DFT results

Within MACE-MPA-0 (machine-learned potential), orthorhombic Ni5Sc in Cmmm is found to have a lowest ω_opt(Γ) (< 0 if imaginary) of 129.4 cm⁻¹.

hexagonal H in P63/mmc (under an applied pressure of 2 GPa) was studied in HSE06+D3 (remark: doubtful: two programs disagree under rVV10), where its lattice parameter a equals 2.804 Å, its lattice constant c equals 4.455 Å and its ΔV/V equals -29.07 %.

Within HISS+SOC, monoclinic HKSn in P21/m is found to have a theoretical band gap of 1.0 eV.

monoclinic PbSe2Te2Zn3 in Pm was studied in r2SCAN (remark: doubtful), where its directional harmonic mean hole mass ⟨1/mh*⟩⁻¹ equals 0.523 m0.

tetragonal AsAu2CuSe4 in I-42m was studied in PBEsol, where its average volume per atom equals 24 A^3/atom.

tetragonal FrI2K2ORb in I4mm was studied in r2SCAN+D3(BJ), where its ε(0) equals 6.

orthorhombic AgAu3 in Pmm2 was studied in r2SCAN+SOC, where its mean density of states in a window of roughly ±0.2 eV centred on EF equals 0.325 states/eV per atom and its mean magnitude of the group velocity on the Fermi surface equals 10.31 10⁵ m/s.

rhombohedral CrO3Y in R-3c was studied in rVV10+U (remark: not the ground state), where its net magnetic moment μ equals 0.6 Bohr magnetons per atom.

Within MS2, hexagonal PbTe in P63/mmc (uniaxial [11-20] strain of +1.6%) is found to have an average volume per atom of 34 A^3/atom. In the lab, unstrained PbTe (Fm-3m) shows a volume of 29.18 Å³/atom (diffraction).

orthorhombic Br2ILa in Cmc21 (uniaxial [100] strain of -1%) was studied in CHGNet 0.3.0+D3(BJ) (machine-learned potential) (remark: doubtful: it relaxed to a cell whose proportions differ from the given one's by over 8%), where its lowest ω_opt(Γ) (< 0 if imaginary) equals 31.38 cm⁻¹.

monoclinic Li4S6SiSn in Cm was studied in PBEsol, where its incompressibility equals 35 GPa.

Within r2SCAN, rhombohedral Pb3SnTe4 in R-3m is found to have a formation energy per atom of -0.4 eV/atom.

rhombohedral AgCuLa2 in R3m was studied in PET-OMat-S (machine-learned potential) (remark: without LO-TO splitting), where its ω_max(Γ) equals 123 cm⁻¹.

rhombohedral C2O6SrZn in R-3 was studied in r2SCAN, where its average electron effective mass equals 0.93 m0.

Within rVV10, rhombohedral AlBrFI in R3m (remark: without LO-TO splitting) is found to have an ω_max(Γ) of 333 cm⁻¹.

Within optB88-vdW, monoclinic Cs2H5Li3 in C2/m (remark: doubtful: it includes the strain energy of another functional's geometry) is found to have a formation energy per atom of -0.4 eV/atom.

tetragonal Cu2LiS4Sb in I-42m was studied in SevenNet-0 (machine-learned potential), where its average volume per atom equals 20 A^3/atom.

MgPo in F-43m was studied in LDA, where its theoretical minimum direct energy gap equals 1.109 eV.

Within r2SCAN+rVV10, rhombohedral GeP in R3m is found to have a theoretical band gap of 0.0 eV. As measured, GeP (C2/m) has a band gap of 0.9 eV.

Within PBEsol, trigonal In2Se in P-3m1 (-1.5% biaxial (11-20) strain at constant perpendicular cell length) (remark: without LO-TO splitting) is found to have an ω_max(Γ) of 138 cm⁻¹.

Within r2SCAN, SrMg2Au in Cmcm is found to have an average volume per atom of 26 A^3/atom.

rhombohedral LaLiTe2 in R-3m was studied in r2SCAN, where its formation energy per atom equals -1.6 eV/atom.

rhombohedral Sc2SiTe in R-3m (biaxially strained by +1% in the (10-10) plane) was studied in TPSS, where its mean density of states in a window of roughly ±0.2 eV centred on EF equals 0.197 states/eV per atom and its mean magnitude of the group velocity on the Fermi surface equals 5.477 10⁵ m/s.

Within TM, ZnO in F-43m (+3% uniaxial strain along [001]) is found to have a theoretical minimum direct energy gap of 0.489 eV. When unstrained ZnO (zinc blende, F-43m) is measured, the band gap is 3.27 eV.

rhombohedral Ta4Ti in R-3m (biaxially strained by -1.2% in the (0001) plane) was studied in mBEEF, where its average volume per atom equals 17 A^3/atom.

Co3GaAl2 in P4/mmm was studied in HSE06, where its lowest ω_opt(Γ) (< 0 if imaginary) equals 156.8 cm⁻¹.

Within r2SCAN+rVV10, monoclinic Se4TeTi in C2/m (remark: doubtful: it includes the strain energy of another functional's geometry) is found to have a formation energy per atom of -0.6 eV/atom.

Within r2SCAN, AgTlTe in Pnma (-0.8% biaxial strain in the (001) plane) is found to have an average volume per atom of 28 A^3/atom. In experiments on unstrained AgTlTe (Pnma), the volume is 27.44 Å³/atom (diffraction).

orthorhombic AlInO4Zn in Imma was studied in SCAN0, where its theoretical minimum direct energy gap equals 4.923 eV.

SiSn in R-3m was studied in optPBE-vdW, where its mean density of states in a window of roughly ±0.2 eV centred on EF equals 0.217 states/eV per atom and its mean magnitude of the group velocity on the Fermi surface equals 4.399 10⁵ m/s.

Within r2SCAN, monoclinic Au3F2H4Li3 in Cm (remark: doubtful) is found to have a directional harmonic mean hole mass ⟨1/mh*⟩⁻¹ of 0.243 m0.

Within r2SCAN, orthorhombic Cu2S3Si in Cmc21 (uniaxial [100] strain of +2%) is found to have an ε(0) of 10.